First-principles data

PET-OMat-S (machine-learned potential) run on MgCdGe2BiAs3 in P1 finished: average volume per atom = 28.1 Å³/atom
rev-vdW-DF2 run on GaCoBa2 in R3m finished: average volume per atom = 34.4 Å³/atom
SevenNet-0 (machine-learned potential) run on BaScGeF in P4/nmm, +2% biaxial strain in the (110) plane finished: average volume per atom = 25.7 Å³/atom
PBEsol run on Cd4SSe2Te in I-42m finished: average volume per atom = 28.6 Å³/atom
r2SCAN+SOC run on PtAg2F6 in R-3 finished: average volume per atom = 14.2 Å³/atom
PET-OMat-S (machine-learned potential) run on Al2GaFe3 in P4/mmm, -2.4% biaxial strain in the (001) plane finished: average volume per atom = 11.8 Å³/atom
r2SCAN+SOC run on MoPtZn in P4mm finished: average volume per atom = 14.7 Å³/atom
PBEsol run on HgAl2Se4 in P-42m finished: average volume per atom = 25.3 Å³/atom [experiment: HgAl2Se4 (I-4): volume = 24.99 Å³/atom (diffraction)]
LDA run on AlIn2NSb2 in P3m1, at 6 GPa finished: average volume per atom = 22.9 Å³/atom
r2SCAN+D3(BJ) run on SeICl in P1 finished: average volume per atom = 36.6 Å³/atom
PET-MAD-S 1.6 (machine-learned potential) run on Al4P3Sb in R3m, +2.4% uniaxial strain along [0001] finished: average volume per atom = 22.8 Å³/atom
r2SCAN+rVV10 run on MoTiTe4 in P-6m2 finished: average volume per atom = 26.7 Å³/atom
EAM (force field) run on Pd3Ni3Ti2 in C222 finished: average volume per atom = 14.3 Å³/atom
vdW-DF-cx run on AlIn2Sc3 in P4/mmm finished: average volume per atom = 20.8 Å³/atom
r2SCAN run on BiAlScLiO6 in R3, +3% uniaxial strain along [1-100] finished: average volume per atom = 11.1 Å³/atom
PBEsol run on Al2Co4TiSc in P4/mmm finished: average volume per atom = 12.3 Å³/atom